We ran optPBE-vdW on Cd3HgSe6Zn2 [#8] (remark: doubtful: the gap is so narrow that the bands may be inverted) and found that its electron effective mass is 0.03 electron masses.
We ran PBEsol on Li3P2SbSr3 [#189] (remark: doubtful) and found that its static dielectric constant is 17.0.
We ran PBE0 on Na2AgCl3 [Immm] (-2% biaxial strain in the (001) plane) and found that its lowest optical phonon at the zone centre (negative if imaginary) is 54.40 cm⁻¹.
We ran vdW-DF2 on PtAg3 [Pm-3m] (at 8 GPa) and found that its lowest optical phonon at the zone centre (negative if imaginary) is 107.9 cm⁻¹.
We ran LDA on L12 Rh3Zr and found that its density of states within about 0.2 eV of the Fermi level is 0.869 states/eV per atom and its mean Fermi velocity is 4.478 10⁵ m/s.
We ran PBEsol on B2NP [I-42d] (-1% uniaxial strain along [100]) and found that its volume is 8.5 Å³ per atom.
When C2NbW2 [#166] is calculated with HSE06, the volume is 11.8 Å³ per atom.
We ran PET-OMat-S (machine-learned potential) on Al8CoFeMn2 [#139] and found that its volume is 13.1 Å³ per atom.
We ran PBEsol+DMFT on Ni7Zn [#225] and found that its largest lasting moment of a d shell in the paramagnet is 0.260 μB, its largest instantaneous moment of a d shell is 1.026 μB and its mass enhancement of the quasiparticles is 2.114.
When In4P3Sb [Amm2] is calculated with LDA (remark: without LO-TO splitting), the highest zone-center phonon is 315 cm⁻¹.
When ordered BeMg0.5Cd0.5Se2 [#82] is calculated with PET-OMat-S (machine-learned potential), the lowest optical phonon at the zone centre (negative if imaginary) is 76.42 cm⁻¹.
As measured, Cu2ZnSnS4 (I-4) has a highest zone-centre phonon of 352 cm⁻¹ (single crystal, polarised Raman scattering). We ran r2SCAN on Cu2ZnSnS4 [P-42m] (remark: without LO-TO splitting) and found that its highest zone-center phonon is 329 cm⁻¹.
When GePdTi [#62] is calculated with SOGGA, the density of states within about 0.4 eV of the Fermi level is 0.457 states/eV per atom.
We ran PET-OMat-S (machine-learned potential) on IrPt2V3 [#12] and found that its bulk modulus is 241 GPa.
We ran PET-MAD-S 1.6 (machine-learned potential) on CaO6TeZr [#149] and found that its shear modulus (Hill average) is 49.90 GPa, its Young's modulus (Hill average) is 128.6 GPa, its elastic constant C11 is 242.3 GPa, its elastic constant C12 is 119.1 GPa, its elastic constant C13 is 51.39 GPa and its elastic constant C33 is 102.6 GPa.
We ran MS1 on La2O2Sb [#139] and found that its density of states within about 0.2 eV of the Fermi level is 0.165 states/eV per atom.
We ran HSE06 on YVOSe2 [C2/m] (at 5 GPa) and found that its volume is 17.1 Å³ per atom.
When Au2B [#194] is calculated with HSE06, the volume is 14.3 Å³ per atom.
When BaSrCa2Sb2O [I4mm] is calculated with r2SCAN, the lowest optical phonon at the zone centre (negative if imaginary) is 65.76 cm⁻¹.
We ran DD-RSH-CAM on half-Heusler GeNiZr (+1.5% biaxial strain in the (001) plane) and found that its calculated smallest direct gap is 0.883 eV.
We ran HSE06 on GePtRu3Si3 [#99] and found that its calculated band gap is 0.00 eV.
When Cr3Si-type Nb3Pt is calculated with PBEsol, the density of states within about 0.4 eV of the Fermi level is 1.085 states/eV per atom, the shear modulus (Hill average) is 89.37 GPa, the Young's modulus (Hill average) is 236.7 GPa, the elastic constant C11 is 410.8 GPa, the elastic constant C12 is 131.8 GPa and the elastic constant C44 is 65.82 GPa.
When Br6TiTl2 [#12] is calculated with GLLB-SC, the electron effective mass is 2.10 electron masses.
We ran mBEEF on AuC2Hf4Si [#187] and found that its volume is 15.5 Å³ per atom.
In experiments on KNbO3 (P4mm), the volume is 12.98 Å³/atom (diffraction). We ran PET-OMAD-S (machine-learned potential) on rhombohedral perovskite KNbO3 and found that its volume is 12.9 Å³ per atom.
When ordered Mg0.5Zn0.5Te [#26] (-2.4% biaxial strain in the (100) plane) is calculated with PBEsol (remark: without LO-TO splitting), the highest zone-center phonon is 268 cm⁻¹.
We ran r2SCAN on CGeSi6 [#156] (+0.5% biaxial strain in the (0001) plane) and found that its lattice constant a is 3.692 Å, its lattice constant c is 12.29 Å, its density is 2.898 g/cm³, its mean distance to the nearest neighbour is 2.222 Å, its shortest distance from Si to its first shell of neighbours is 2.200 Å and its longest distance from Si to its first shell of neighbours is 2.363 Å.
We ran HSE06 on ordered In0.4Ga0.2Al0.4Sb [#160] (at 2 GPa) and found that its calculated smallest direct gap is 0.665 eV.
When Cd2S2Se2Sn [#42] is calculated with PET-OMAD-S (machine-learned potential), the formation energy is -0.47 eV per atom.
When ordered Hf0.25Zr0.75NbN [#107] is calculated with r2SCAN, the density is 8.473 g/cm³, the mean distance to the nearest neighbour is 2.177 Å, the lattice constant a is 4.692 Å, the lattice constant c is 15.66 Å and the mean distance from the Nb site to its first shell of neighbours is 2.163 Å.
We ran MACE-MPA-0 (machine-learned potential) on AgZn3InTe5 [P1] (remark: without LO-TO splitting) and found that its highest zone-center phonon is 181 cm⁻¹.
We ran HSE06 on ordered CdSiP0.5Sb0.5As [#5] (+2% uniaxial strain along [010], other dimensions held) (remark: without LO-TO splitting) and found that its highest zone-center phonon is 449 cm⁻¹.